First-principles data

Mg5Zr4 (space group #139), (110) in-plane biaxial strain of +2% by AM05 → mean density of states in a window of roughly ±0.2 eV centred on E_F 0.723 states/eV per atom
SnTaO3 (space group #5), (100) in-plane biaxial strain of -0.8% by HSE → calculated direct band gap 0.368 eV
C10H6B2F4N4 (space group #12) by r2SCAN+rVV10 → calculated direct band gap 4.141 eV
C16H8N2 (space group #2) by rVV10 (remark: doubtful: the cell isn't fully relaxed) → directionally averaged hole effective mass (harmonic mean) 2.929 m_0
MnRhTe (space group #216) by r²SCAN → magnetization M 1.4 μB/atom
SnSi5C6 (space group P-4m2) by LDA → calculated E_g 1.1 eV
TaV5Rh2 (space group #115), (001) in-plane biaxial strain of +1% by BEEF-vdW → energy difference ΔE with respect to the unstrained lattice 3.713 meV atom⁻¹, direction-averaged in-plane stress σ_ip (positive for tension) 4.355 GPa
Sb4Te3 (space group #166), (0001) in-plane biaxial strain of -1.5% by r2SCAN+D3(BJ) → energy difference ΔE with respect to the unstrained lattice 3.536 meV atom⁻¹, direction-averaged in-plane stress σ_ip (positive for tension) -1.196 GPa
Al3Ga4P6As (space group #160) by GGA-PBEsol → formation energy -0.5 eV atom⁻¹
Rb3NbO4 (space group I-42m), +1.5% biaxial strain in the (100) plane by GGA-PBEsol → electron band mass 0.57 m_0
delta′-Ti2N, [001] axis strained uniaxially by -1.2% by GFN1-xTB (tight binding) → cell volume per atom 12 Å³ per atom [observed: unstrained Ti2N (I41/amd): volume 12.58 Å³/atom (diffraction)]
CdSc2Zr (space group #123), (001) in-plane biaxial strain of +0.75% by HSE → calculated E_g 0.0 eV
CoCuNi4Al8 (space group P2/m) by r²SCAN → mean density of states in a window of roughly ±0.4 eV centred on E_F 0.308 states/eV per atom
InGa3As2P2 (space group #25) by r²SCAN → D_calc 4.888 g cm⁻³, mean NN distance 2.417 Å, lattice constant a 3.991 Å, unit-cell edge length b 8.030 Å, unit cell dimension c 5.678 Å, average distance from the P site to its 4 nearest neighbors 2.426 Å
SrAuO2 (space group Cmmm) by GGA-PBEsol → formation energy -1.5 eV atom⁻¹
Ca4ZnCu5Sn2 (space group #38) by vdW-DF2 (remark: doubtful: it includes the strain energy of another functional's geometry) → formation energy -0.3 eV atom⁻¹
ReCo2Ge (space group Fm-3m) by SevenNet-l3i5 (machine-learned potential) → second-order elastic constant C11 224.7 GPa, second-order elastic constant C12 281.4 GPa, second-order elastic constant C44 59.96 GPa
Fe3Mn2 (space group I4/mmm) by MEAM (force field) (remark: without LO-TO splitting) → top zone-centre optical mode 267 cm^-1
MnMoFe2As4 (space group #6) by r²SCAN → cell volume per atom 16 Å³ per atom
CaLaFe4Si4 (space group #123), in the unit cell of CaLaFe4Ge4 by SevenNet-0 (machine-learned potential) → second-order elastic constant C44 27.44 GPa, Hill-averaged Poisson ratio 0.234, aggregate compressional wave velocity V_P 4.091 km/s, transverse acoustic velocity v_T in polycrystalline form 2.409 km/s, elastic-constant Debye temperature T_D 305.9 K
Mn3Al5 (space group Cmmm), +1.5% biaxial strain in the (001) plane by GGA-PBEsol → lattice constant a 7.644 Å, unit-cell edge length b 7.687 Å, unit cell dimension c 3.717 Å, D_calc 4.557 g cm⁻³, mean NN distance 2.597 Å, minimum first-shell coordination distance d_min of Mn 2.548 Å
CsRbCu2H4 (space group #216) by r²SCAN → directionally averaged hole effective mass (harmonic mean) 0.865 m_0
Zr4PbC2Se (space group #187), in the unit cell of Zr4SnC2Se by GGA-PBEsol → bulk modulus 153 GPa
In3ScO6 (space group #148), shear strain of +5.4% between the [11-20] and [0001] directions by MN12-SX → calculated E_g 2.7 eV